First-principles data

Formula; Symmetry; Functional; Result; experiment
monoclinic SnSe2O6; P21/c; HSE06; "theoretical lowest direct bandgap 5.33 eV; bandgap calculated with spin–orbit coupling (SOC) 5.06 eV"; -
tetragonal BeCdS2; I-42d; HSE06; "theoretical lowest direct bandgap 3.52 eV; bandgap calculated with spin–orbit coupling (SOC) 3.51 eV"; -
triclinic LiSiSe2; P-1; HSE06; "theoretical lowest direct bandgap 2.61 eV; bandgap calculated with spin–orbit coupling (SOC) 2.56 eV"; -
calcite CaCO3; R-3c; HSE06; theoretical lowest direct bandgap 7.33 eV; -
tetragonal AlGaAg2S4; I-4; HSEsol; "theoretical lowest direct bandgap 2.64 eV; mass density 4.39 g cm⁻³; formation energy ΔE_cp relative to the most competing phases 1 meV/atom"; -
Ga2GeSe; I-42d; HSE06; "theoretical lowest direct bandgap 1.28 eV; bandgap calculated with spin–orbit coupling (SOC) 1.18 eV"; -
tetragonal Hf2Y2O5Se2; I4/mmm; HSE06; "theoretical lowest direct bandgap 3.04 eV; bandgap calculated with spin–orbit coupling (SOC) 2.88 eV"; -
rhombohedral Ga3O7P; R3m; HSE06; "theoretical lowest direct bandgap 5.43 eV; bandgap calculated with spin–orbit coupling (SOC) 5.43 eV"; -
trigonal AlGaN2; P3m1; HSE06; "theoretical lowest direct bandgap 4.25 eV; bandgap calculated with spin–orbit coupling (SOC) 4.24 eV"; -
rhombohedral Sn3Co2S3; R-3; r²SCAN; "theoretical lowest direct bandgap 0.76 eV; bandgap calculated with spin–orbit coupling (SOC) 0.73 eV"; -
orthorhombic TaHfN3; Pnma; HSE06; theoretical lowest direct bandgap 0.53 eV; -
tetradymite-type Sb2Te2Se; -; HSE06; theoretical lowest direct bandgap 0.39 eV; band gap 0.34 eV (296 K, optical transmission)
orthorhombic ZrLa2O5; Pnma; HSE06; theoretical lowest direct bandgap 5.21 eV; -
BaCdPF; P4/nmm; HSE06; "theoretical lowest direct bandgap 1.86 eV; bandgap calculated with spin–orbit coupling (SOC) 1.83 eV"; -
trigonal BiGeTe3; P-31m; HSE06; theoretical lowest direct bandgap 0.83 eV; -
tetragonal Ga4GeSb2Se; I-42m; HSE06; theoretical lowest direct bandgap 0.72 eV; -